DFT results

hexagonal TiNi6Ge3Si3 (P-6m2) by PET-OMat-S (machine-learned potential) (remark: without LO-TO splitting) -> highest phonon wavenumber at q = 0 (without LO–TO splitting) 412 cm-1
orthorhombic W2MoO9 (Cmmm), (001) in-plane biaxial strain of -1% by PET-OMAD-S (machine-learned potential) -> volume per atom 14.7 Å^3/atom
orthorhombic TiSi3O8 (Fmm2), with the lattice vectors of GeSi3O8 by DFT-PBEsol (remark: doubtful) -> me* 3.86 m_e
A15 Mo3Si (Pm-3n) by DFT-PBEsol -> volume per atom 14.4 Å^3/atom [measured: volume 14.64 Å³/atom (diffraction)]